Simulation summary

[HSE06] Ga7P4Sb3 (R3m), on the lattice of Ga7P4As3: theoretical minimum vertical band gap = 0.592 eV
[HSE12] alpha-PbO2-type SnO2 (Pbcn): theoretical minimum vertical band gap = 3.669 eV; vs experiment: SnO2 (Pbcn): band gap 3.74 eV (film, optical transmission)
[M06] LiBiOSe (P4/nmm), -2.25% biaxial strain in the (001) plane, other dimensions held: theoretical minimum vertical band gap = 3.428 eV
[HSE06] KLi6AsO6 (R-3m): theoretical minimum vertical band gap = 4.835 eV
[PBEsol] K2AgYI6 (R3): theoretical minimum vertical band gap = 2.807 eV
[r2SCANh] indium monosulfide (InS) (R3m): theoretical minimum vertical band gap = 1.753 eV; vs experiment: InS (Pnnm): smallest direct gap 2.45 eV (single crystal, 290 K, electroreflectance)
[RS-DDH] GeN (Pnnm): theoretical minimum vertical band gap = 2.201 eV
[PBEsol] Sn6SiO8 (F-43m), at 10 GPa: theoretical minimum vertical band gap = 0.757 eV
[rVV10] rhombohedral molybdenum disulphide, -2% uniaxial strain along [1-100]: theoretical minimum vertical band gap = 1.675 eV
[HSE06+D3(BJ)] HfSn2Se6 (P-3m1): theoretical minimum vertical band gap = 1.580 eV
[HSE06] MgZn3Se2Te2 (P3m1), at 4 GPa: theoretical minimum vertical band gap = 1.863 eV
[GLLB-SC] cesium lead tribromide (CsPbBr3) (Cmcm), +2.4% biaxial strain in the (010) plane: theoretical minimum vertical band gap = 4.666 eV
[PBEsol] Cd4Zn2SeS3Te2 (C2), -1.5% biaxial strain in the (001) plane: theoretical minimum vertical band gap = 0.582 eV
[HSE06] BeCdGe2Sb4 (I-4): theoretical minimum vertical band gap = 0.589 eV, directionally averaged hole effective mass (harmonic mean) = 0.100 mₑ
[TPSSh] PbTi2O5 (Pmmn), at 1.5 GPa: theoretical minimum vertical band gap = 3.259 eV
[HSE06] TiSiC2 (R3m): theoretical minimum vertical band gap = 1.930 eV, directionally averaged hole effective mass (harmonic mean) = 0.733 mₑ, G_VRH = 77.51 GPa, isotropic Young's modulus in the Voigt–Reuss–Hill (VRH) scheme = 205.9 GPa, elastic stiffness c11 = 370.6 GPa, elastic stiffness c12 = 117.3 GPa
[LC-ωPBE] K3VO4 (I-42m), +2% biaxial strain in the (001) plane: theoretical minimum vertical band gap = 10.69 eV
[r2SCAN+D3(BJ)] calcium orthogermanate (Ca2GeO4) (Fddd), on the lattice of Sr2GeO4: theoretical minimum vertical band gap = 3.943 eV
[PBE0] wurtzite BeO (P63mc): theoretical minimum vertical band gap = 10.28 eV; vs experiment: band gap 10.6 eV
[HSE06] In3AlAs2Sb2 (Cmm2), +1% uniaxial strain along [010]: theoretical minimum vertical band gap = 0.474 eV, total energy per atom referenced to zero strain = 0.717 meV atom⁻¹, σ_uniaxial (tensile > 0) = 0.761 GPa
[HSE06] Mg3STe2 (P-3m1): theoretical minimum vertical band gap = 1.998 eV
[DD-RSH-CAM] wurtzite aluminum antimonide (P6_3mc): theoretical minimum vertical band gap = 1.572 eV; vs experiment: AlSb (F-43m): smallest direct gap 2.3 eV (300 K)
[LDA] Ag2BiGaSe4 (I-4): theoretical minimum vertical band gap = 1.412 eV
[HSE06] 2H-molybdenum ditelluride: theoretical minimum vertical band gap = 1.416 eV; vs experiment: smallest direct gap 1.03 eV (room-temperature photoluminescence)
[HSE06] CdZnSeTe (P3m1), -4.5% biaxial strain in the (0001) plane: theoretical minimum vertical band gap = 0.808 eV, total energy per atom referenced to zero strain = 34.23 meV atom⁻¹, average in-plane normal stress (+ tensile, − compressive) = -4.432 GPa
[HSE06] barium triselenide (BaSe3) (Cmcm): theoretical minimum vertical band gap = 1.087 eV; vs experiment: BaSe3 (P-421m): smallest direct gap 1.7 eV (powder, optical absorption edge)
[GW (G0W0@r2SCAN)] B6NP5 (Pmm2): theoretical minimum vertical band gap = 1.810 eV
[sX-LDA] ScGaCO (R-3m): theoretical minimum vertical band gap = 1.913 eV
[HSE12] YRhTe (F-43m): theoretical minimum vertical band gap = 1.073 eV
[mTASK] MgZn2F6 (P-31m), at 4 GPa: theoretical minimum vertical band gap = 7.849 eV
[HSEsol] orthorhombic perovskite potassium niobium oxide: theoretical minimum vertical band gap = 4.164 eV
[HSE06] MgTlO6I (P312), at 4 GPa: theoretical minimum vertical band gap = 2.631 eV